{"formula": "AgAu5Si", "sg": "P4/mmm", "xc": "rev-vdW-DF2", "formation energy [eV/atom]": -0.03}
{"formula": "zinc-blende BeS", "sg": "F4̄3m, No. 216", "case": "temperature: 300, carriers: holes, doping: 19", "xc": "r²SCAN", "longitudinal elastic constant c_l (input to AMSET) [GPa]": 189}
{"formula": "tetragonal RhPb₂", "sg": "I4/mcm, No. 140", "xc": "the Boltzmann equation for a metal (r2SCAN, scaled by Ziman's formula, with PBEsol's spin-orbit correction)", "r2SCAN Ziman electron-phonon resistivity at 77 K, SOC-corrected where applicable [μΩ·cm]": 12.90}
{"formula": "tetragonal Ca₅Si₂Bi", "sg": "I4/mcm, No. 140", "xc": "r²SCAN", "B_0 [GPa]": 42}
{"formula": "orthorhombic SrTeO₄", "sg": "Pbcn, No. 60", "xc": "r²SCAN", "computed direct gap E_g^dir [eV]": 3.22}
{"formula": "tetragonal Ta₃Te₂", "sg": "I4/mmm, No. 139", "xc": "vdW-DF-cx", "formation energy [eV/atom]": -0.25}
{"formula": "cubic Ti₂NbSn", "sg": "Fm3̄m, No. 225", "case": "wavelength: 633, thickness: 10", "xc": "GGA-PBEsol", "CIELAB b*": 3, "chroma C*": 3, "planar-surface α_s [%]": 41, "luminous transmittance in daylight (10 nm film) [%]": 18, "photon-energy span of the hyperbolic band [eV]": 0.00, "polarization-dependent reflectance difference (633 nm) [points]": 0}
{"formula": "Nb2As4O11", "sg": "P-1", "xc": "r2SCAN with the gap of HSE06, with independent particles", "532 nm k value of the film": 0.00, "film RI at 532 nm": 2.16}
{"formula": "trigonal SiTe", "sg": "P3̄m1, No. 164", "case": "temperature: 300", "xc": "Boltzmann equation in r2SCAN+rVV10", "remark": "without scattering by electrons; metallic, and in good metals electrons carry most of the heat; the lattice part leaves out scattering by electrons, so may be too high", "lattice thermal conductivity (κ_xx + κ_yy + κ_zz)/3 at 300 K (r2SCAN, BTE) [W/(m K)]": 3.88, "smallest eigenvalue of the κ_L tensor at 300 K (r2SCAN-BTE) [W/(m K)]": 0.73, "κ_lat anisotropy (most conductive over least conductive direction) at T = 300 K in r2SCAN with a dispersion correction": 7.51}
{"formula": "D022 VNi₃", "sg": "I4/mmm, No. 139", "xc": "GGA-PBEsol", "300 K nanowire resistivity for a square cross section 8 nm on a side [μΩ·cm]": 26.8}
{"formula": "monoclinic RbNa₂HoBr₆", "sg": "C2, No. 5", "xc": "r2SCAN+rVV10", "B_0 [GPa]": 12}
{"formula": "monoclinic LiCd₂InSe₄", "sg": "Cm, No. 8", "case": "temperature: 300, carriers: holes, doping: 19", "xc": "r²SCAN", "effective energy of the polar optical phonons [meV]": 22, "longitudinal elastic constant c_l (input to AMSET) [GPa]": 61}
{"formula": "orthorhombic Sc₃Zn₂Al", "sg": "Cmmm, No. 65", "xc": "GGA-PBEsol", "atomic volume [Å^3/atom]": 18.3}
{"formula": "orthorhombic LuAlB₄", "sg": "Pbam, No. 55", "xc": "r²SCAN", "atomic volume [Å^3/atom]": 9.8, "measured": "volume = 9.88 Å³/atom (299 K, diffraction)"}
{"formula": "orthorhombic Ag₂SiO₃", "sg": "P2₁2₁2₁, No. 19", "case": "temperature: 300, mass of: Si, mass: 72.6", "xc": "Boltzmann equation in r2SCAN, with Si's mass set to 72.6", "directionally averaged κ_L at 300 K from the r2SCAN phonon BTE with one element's mass altered [W/(m K)]": 1.42, "r2SCAN Boltzmann-transport lattice thermal conductivity κ_l along the best-conducting direction at 300 K after mass substitution on one element [W/(m K)]": 1.74, "κ_lat along the lowest-conductivity axis (T = 300 K, BTE, r²SCAN, mass of one atomic species changed) [W/(m K)]": 1.12, "κ_L,max/κ_L,min at 300 K (r²SCAN, BTE, mass of one element modified)": 1.56, "isotopically pure average lattice thermal conductivity at 300 K (r2SCAN, BTE, one element's mass changed) [W/(m K)]": 1.43, "mean phonon Γ/ω at 300 K (r2SCAN BTE, atomic mass of one species altered) [%]": 4.11}
{"formula": "Co4N", "sg": "Pm-3m", "xc": "r²SCAN", "formation energy [eV/atom]": 0.09}
{"formula": "Mg5Ru", "sg": "C2/m", "xc": "r²SCAN", "crystallographic density D_x [g/cm3]": 3.18, "decomposition energy (negative if stable) [meV per atom]": 53, "D(E_F) [per eV per atom]": 0.41}
{"formula": "monoclinic BaMg₂S₃", "sg": "C2/m, No. 12", "xc": "HSE", "magnetic moment per atom [μB/atom]": 0.00}
{"formula": "monoclinic LuSnSbO₆", "sg": "P2₁/c, No. 14", "xc": "HSE", "magnetic moment per atom [μB/atom]": 0.00}
{"formula": "tetragonal Ag₂CdSiTe₄", "sg": "I4̄2m, No. 121", "xc": "r2SCANh", "magnetic moment per atom [μB/atom]": 0.00}
{"formula": "rhombohedral CeTh₃O₈", "sg": "R3̄m, No. 166", "xc": "r²SCAN", "lattice contribution to the thermal conductivity along a at 300 K (Boltzmann transport, r2SCAN functional) [W/(m K)]": 10.47, "κ_L along b at 300 K (r2SCAN, phonon BTE) [W/(m K)]": 10.47, "lattice thermal conductivity κ_L in the c direction at 300 K from the phonon BTE with the r2SCAN functional [W/(m K)]": 9.32, "mean free path above which phonons carry half of the heat at 300 K (Boltzmann transport, r²SCAN) [nm]": 22.8, "isotopically pure average lattice thermal conductivity at 300 K (r2SCAN, BTE) [W/(m K)]": 10.09, "four-phonon contribution to the total scattering rate of heat-carrying phonons at 300 K (BTE, r2SCAN) [%]": 3.8}
{"formula": "monoclinic Li₄AlCr₃O₈", "sg": "P2/m, No. 10", "xc": "r2SCAN+U", "crystallographic density D_x [g/cm3]": 4.11, "decomposition energy (negative if stable) [meV per atom]": 2}
{"formula": "tetragonal Ni₁₂Pt₃Al", "sg": "P4/mmm, No. 123", "case": "(112)-oriented surface", "xc": "r²SCAN", "workfunction [eV]": 4.69}
{"formula": "perovskite NdRhO₃", "xc": "HSE", "atomic volume [Å^3/atom]": 12.0, "measured": "volume = 12.01 Å³/atom (294 K, diffraction)"}
{"formula": "hexagonal NaBeSb", "sg": "P6₃/mmc, No. 194", "xc": "Boltzmann equation in r2SCAN+rVV10", "coherence fraction κ_C/(κ_P + κ_C) at 300 K from r2SCAN BTE calculations [%]": 0.64, "ratio of maximum to minimum directional lattice thermal conductivity at 300 K from the Boltzmann transport equation with the r2SCAN functional": 6.26, "smallest eigenvalue of the κ_L tensor at 300 K (r2SCAN-BTE) [W/(m K)]": 1.69, "r2SCAN Boltzmann-equation mean phonon linewidth relative to frequency at 300 K [%]": 1.88, "lattice thermal conductivity (κ_xx + κ_yy + κ_zz)/3 at 300 K (r2SCAN, BTE) [W/(m K)]": 7.63}
{"formula": "monoclinic MgTi₄O₉", "sg": "C2/m, No. 12", "case": "temperature: 300", "xc": "Boltzmann equation in the hybrid HSE06", "avg. phonon linewidth/frequency (300 K, BTE, HSE06) [%]": 11.16}
{"formula": "tetragonal MgCd₂ZnTe₄", "sg": "I4̄, No. 82", "xc": "HSE", "computed direct gap E_g^dir [eV]": 2.14, "computed electronic band gap E_g with SOC included [eV]": 1.85}
{"formula": "orthorhombic BaAg₂SiS₄", "sg": "I222, No. 23", "xc": "HSE06 with spin-orbit coupling where it matters, at 300 K", "conduction-band DOS effective mass from HSE06 [m_0]": 0.29}
{"formula": "rhombohedral HgIn₂Te₂", "sg": "R3̄m, No. 166", "xc": "G0W0 with spin-orbit coupling", "computed bandgap [eV]": 0.78}
{"formula": "GaN", "xc": "Meep, on r2SCAN with the gap of HSE06", "ER of the wire-grid polarizer (WGP) at 193 nm [dB]": 12.2, "WGP transmittance at 193 nm [%]": 28}
{"formula": "tetragonal Na₈Cd", "sg": "I4/mmm, No. 139", "case": "(210)-oriented surface", "xc": "r2SCAN+rVV10", "workfunction [eV]": 2.70}
{"formula": "triclinic ScSeS", "sg": "P1̄, No. 2", "xc": "r2SCAN+rVV10", "largest longitudinal-mode acousto-optic figure of merit [10⁻¹⁵ s³/kg]": 3308.35, "maximum n⁷p²/(ρv) for Brillouin scattering [10⁻⁹ m² s/kg]": 70606.4, "pressure derivative of the average refractive index (dn/dP) [10⁻³ per GPa]": 78.36, "maximum stress-optic coefficient [per TPa]": 227}